Formula & Space group & Method & V/N [Å3/atom] & lab value \\
\hline
TlBa2SbO6 & I4/m, #87 & DFT (r2SCAN) & 14.9 & - \\
SnGe2Br4 & P-3m1, #164 & r²SCAN+rVV10 & 31.5 & - \\
RbFeCl3 & C2/c, #15 & r²SCAN+U & 26.3 & - \\
K2NiF4-type Sr2CoO4 & - & DFT (r2SCAN) & 12.8 & - \\
MnGe & P213, #198 & DFT (PBE) & 13.5 & - \\
NaLiTe & Pnma, #62 & DFT (PBE) & 24.8 & volume 25.07 Å³/atom (diffraction) \\
Mn3O2F6 & C2/m, #12 & r²SCAN+U & 11.2 & - \\
Tl2ZnI4 & P21 & r²SCAN+rVV10 & 38.7 & volume 38.66 Å³/atom (diffraction) \\
BaZn2Sb2 & I4/mmm, #139 & r²SCAN+rVV10 & 27.2 & - \\
tetragonal Ruddlesden-Popper Sr3Hf2O7 & I4/mmm & PBE0 & 14.7 & - \\
As5Te7I & Cm & r²SCAN+D3 & 30.4 & - \\
RbBaNiO3 & P21/m & r²SCAN+U & 18.8 & - \\